DFT results

compound & expt. & functional & volume [Å³/atom] \\
\hline
3C-GaP & volume = 20.24 Å³/atom (diffraction) & PBEsol+D3(BJ) & 20 \\